First-principles data

CuPd3Ba3, (001) thin film, about 15 Å thick, orientation given in the ordered crystal's axes, with gold in place of the outermost palladium by vdW-DF-cx => work function 1.5 eV
AlInPSb (space group No. 26), v_Al[0], 32-atom supercell, referenced to the pure elements by AM05 (remark: doubtful: it includes the strain energy of another functional's geometry) => defect formation energy 2.6 eV
Mn7LaO12 (space group No. 204) by HSE12 => largest spin moment on one atom 3.740 μB [expt.: Mn7LaO12 (monoclinic quadruple perovskite I2/m, C2/m): ordered moment = 3.86 μB (for Mn, 1.5 K, neutron powder diffraction)]
CaI2 (space group R-3m), Se substituting for I, 1 in 24 by LDA => calculated widest gap near the Fermi level 2.962 eV, calculated gap between filled and empty levels 0.318 eV [expt.: undoped CaI2 (P-3m1): band gap = 6.0 eV]
Pd9ZrY2 (space group No. 123), Y_i[0], 24-atom supercell, referenced to the pure elements by PBEsol => defect formation energy 7.5 eV
AgRhSr4, (010) thin film, about 14 Å thick, orientation given in the ordered crystal's axes, with barium in place of the outermost strontium by vdW-DF-C09 => density of states within about 0.2 eV of the Fermi level 0.637 states/eV per atom
MnY2AsO8(100) slab (space group No. 119), film 3.5 angstroms in thickness by r2SCAN => net moment 0.2 μB per atom
AgCa2, (10-10) thin film, about 7 Å thick, with lanthanum in place of the outermost calcium by HSE06 => calculated band gap 0.0 eV
WPtSrO6 (space group No. 149) by PBEsol => volume 14 Å³ per atom
TaSe3 (space group P21/m), Pt substituting for Ta (site 2 of 2), 1 in 8 by r²SCAN+rVV10 => lattice constant a 9.889 Å, lattice constant b 3.497 Å, lattice constant c 10.54 Å, change in volume per atom 0.331 %
Sn2TiZr2Se10 (space group No. 12), Ti_Zr[0], calculated in a cell of 30 atoms by HSE06+D3(BJ) => calculated widest gap near the Fermi level 0.727 eV, calculated gap between filled and empty levels 0.727 eV
Mg2Sr2SiGe (space group No. 99), v_Sr[0] (next to 4 Ge, 4 Mg and 1 Si), calculated in a cell of 24 atoms by r²SCAN+SOC => density of states within about 0.4 eV of the Fermi level 0.346 states/eV per atom
YLa3Sb4 (space group No. 65), v_Sb[0] (next to 4 La and 2 Y), calculated in a cell of 32 atoms by N12 => density of states within about 0.4 eV of the Fermi level 0.409 states/eV per atom
Co3FeGe (space group No. 63) by PBEsol => lattice constant a 3.956 Å, lattice constant b 14.12 Å, lattice constant c 3.963 Å, density 9.165 g/cm³, mean distance to the nearest neighbour 2.389 Å, shortest distance between two atoms 2.369 Å
Ga3Zn6Sr2(10-10) slab (space group No. 189), film 20.0 angstroms in thickness by r²SCAN+D3(BJ)-ATM => work function 3.2 eV
SrAg2GeS4 (space group Pmn21), (010) surface, 13.0 Å film by r2SCAN => electron affinity 3.8 eV